Calculated properties

With MS2, we obtain for γ-InSe [R3m] a formation enthalpy of -0.48 eV per atom. Experimentally, it has a formation enthalpy of -118 kJ/mol (powder, 298 K, standard enthalpy from Barin's thermochemical tables).
With PBE+D3, we obtain for monoclinic Li₃NiCoMnO₆ [C2] a formation enthalpy of -1.66 eV per atom.
Calculations on tetragonal La₂O₂Te [I4/mmm] (r2SCAN-optimized structure) with an optimally tuned hybrid with spin-orbit coupling yield a theoretical minimum vertical gap between the valence and conduction bands of 3.22 eV.
Calculations on orthorhombic perovskite SrPbO₃ with PBE0 yield a mean atomic volume of 14.5 Å³/atom. Experiment gives it a volume of 14.54 Å³/atom (diffraction).
With BEEF-vdW, we obtain for orthorhombic Sr₂Co₂O₅ [Ima2] a spin magnetic moment μ_S on the cobalt atom of 2.51 μB and a spin magnetic moment μ_S on the oxygen atom of 0.35 μB. When Sr2Co2O5 (Ima2) is measured, the ordered moment is 3.12 μB (for Co, give or take 0.13, the larger of two, on the octahedral site, at 10 K, by neutron diffraction, on a powder).
With r2SCAN0, we obtain for cassiterite (SnO₂) (remark: without LO-TO splitting) a highest phonon wavenumber at q = 0 (without LO–TO splitting) of 808 cm-1. As measured, it has a highest zone-centre phonon of 776 cm⁻¹ (rutile, single crystal, B2g, Raman).
Calculations on B2 ScIr [Pm-3m] with r2SCAN yield a unit-cell parameter a of 3.214 Å. Measurements on ScIr (Pm-3m) find a = 3.205 Å (CsCl type).
Calculations on Ni2SiO4 [Fd-3m] with r2SCAN+D4 yield a spin magnetic moment μ_S on the nickel atom of 1.65 μB. In experiments on Ni2SiO4 (Pnma), the ordered moment is 2.08 μB (for Ni, 2 K, neutron powder diffraction).
Calculations on monoclinic Mo₂S₃ [P2₁/m] with r2SCANh yield a formation enthalpy of -0.82 eV per atom. Measurements on Mo2S3 (P21/m) find a formation enthalpy of -407 kJ/mol.
With B3LYP, we obtain for tetragonal Cs₂Hg₆S₇ [P4₂nm] (using the r2SCAN-rVV10 relaxed structure) a theoretical band gap of 1.82 eV. Experimentally, Cs2Hg6S7 (P42nm) has a band gap of 1.65 eV.
Calculations on NaCeP2Se6 [P21/c] (on the r2SCAN+rVV10 structure) with B3LYP yield a theoretical band gap of 3.27 eV.
With SCAN, we obtain for 1T-PtS₂ [P3̄m1] (remark: without LO-TO splitting) a highest phonon wavenumber at q = 0 (without LO–TO splitting) of 347 cm-1. Experiment gives PtS2 (P-3m1) a highest zone-centre phonon of 343 cm⁻¹ (film, Raman).
Calculations on cubic K₂Hg(CN)₄ [Fd3̄m] with vdW-DF2 yield a compression modulus of 17 GPa.
With HSE06, we obtain for monoclinic GaTe [C2/m] a mean atomic volume of 33.4 Å³/atom. Experiment gives it a volume of 29.94 Å³/atom (diffraction).
Calculations on inyoite (CaB₃O₃(OH)₅·4H₂O) with rVV10 yield a mean atomic volume of 8.3 Å³/atom.
Calculations on γ-Ag2WO4 [Fd-3m] with HSE06 yield a unit-cell parameter a of 9.437 Å. In experiments on it, a = 9.335 Å (powder X-ray diffraction).